Computed values

Within hybrid DFT (HSE06), RbVMo2O8 (P-3m1) is found to have a calculated least direct gap of 2.53 eV.
monoclinic lithium metaborate was studied in DFT (r2SCAN), where its shear modulus equals 36.6 GPa and its Young's modulus equals 92 GPa.
Within an optimally tuned hybrid (PBE-based), KIn(CN2)2 (C2/m) is found to have a tuned share of exact exchange at short range of 29.9 % and a spread of the Wannier function that it's tuned on of 3.27 Å².
Within DFT (r2SCAN), ZrBeSi (P63/mmc) is found to have a shear modulus of 123 GPa and a Young's modulus of 287 GPa.
Cs2MnCl6 (Fm-3m) was studied in DFT (PBE), where its density equals 3.04 g/cm³, its energy above competing phases equals -95 meV/atom and its cohesive energy equals 3.06 eV/atom.
In experiments on CaCN2 (R-3m), the formation enthalpy is -85 kcal/mol (298 K). Within DFT (r2SCAN), CaCN2 (R-3m) is found to have a formation energy of -1.0 eV per atom.
Within DFT (r2SCAN), Li3Ba2Mn3As5 (I-4m2) is found to have a volume of 22 Å³ per atom.
Bi2Al2Cr2O9 (P2) was studied in DFT (r2SCAN), where its density equals 6.51 g/cm³, its energy above competing phases equals 84 meV/atom and its cohesive energy equals 5.23 eV/atom.
Within DFT (r2SCAN), Ba4N2Te (P2/m) is found to have a volume of 34 Å³ per atom.
Ti2Ge3O10 (Cm) was studied in DFT (r2SCAN), where its volume equals 10 Å³ per atom.
SrFe2AsN (Cmcm) was studied in DFT (r2SCAN), where its net magnetic moment equals 0.0 μB per atom.
Within DFT (r2SCAN), Fe3CoIr2Si2 (P-4m2) is found to have a net magnetic moment of 1.4 μB per atom.
Measurements on Mn2CoIn (F-43m) find a saturation moment per atom of 0.475 μB (polycrystal, 5 K, SQUID). Within DFT (r2SCAN), Mn2CoIn (Imm2) is found to have a largest atomic moment of 3.81 μB, a magnetisation of 0.00 T, a size of the spin polarisation at Fermi level of 0.0 % and a lead of parallel spins over the best other order of -73 meV per magnetic atom.
Within hybrid DFT (HSE06), lutetium scandate (Ibca) is found to have a calculated band gap of 5.7 eV.
Within r²SCAN+D4, (C2H3N)(CNI) (R3m) is found to have a formation energy of 0.2 eV per atom.
Within r²SCAN+rVV10, Cs2HgCdCl6 (Fm-3m) is found to have a density of 4.54 g/cm³, an energy above competing phases of 7 meV/atom and a cohesive energy of 2.83 eV/atom.